Within r2SCAN+rVV10, trigonal ZrSn2S6 (space group P-31m) is found to have a calculated bandgap of 0.84 eV.
Within DFT-r2SCAN, tetragonal La3Fe2Si2P (space group I4/mmm) is found to have a calculated bandgap of 0.00 eV.
Within DFT-r2SCAN, tetragonal Th2Rh2Pb (space group P4/mbm) is found to have a calculated bandgap of 0.00 eV.
Within DFT-HSE06, cubic K4GeSe4 (space group P-43n) is found to have a calculated bandgap of 3.23 eV. In experiments on K4GeSe4 (cubic), the band gap is 2.46 eV.
La2MgTe4 (space group Fd-3m) was studied in DFT-HSE06, where its calculated bandgap equals 1.29 eV.
Within DFT-HSE06, orthorhombic SrLu2O4 (space group Pnma) is found to have a calculated bandgap of 5.29 eV.
Within DD-r2SCANH with spin-orbit coupling, monoclinic LuScO2Cl2 (space group P2/m) is found to have a calculated bandgap of 6.76 eV.
Within DFT-HSE06, orthorhombic SrGa2S4 (space group Cccm) is found to have a calculated bandgap of 3.86 eV. As measured, SrGa2S4 (orthorhombic, Fddd) has a band gap of 4.4 eV.
Cs2CdS2 (space group Ibam) was studied in DFT-HSE06, where its calculated bandgap equals 3.40 eV.
monoclinic Cu2SiS3 (space group Cc) was studied in DFT-HSE06, where its calculated bandgap equals 2.46 eV. In experiments on Cu2SiS3 (Cc), the band gap is 2.56 eV (powder).
Ag2HgSnS4 (space group Pmn21) was studied in DFT-HSE06, where its calculated bandgap equals 1.03 eV. As measured, Ag2HgSnS4 (Pmn21) has a band gap of 1.32 eV (wurtzite-stannite).
Within DFT-HSE06, trigonal Al4As3P (space group P3m1) is found to have a calculated bandgap of 2.35 eV.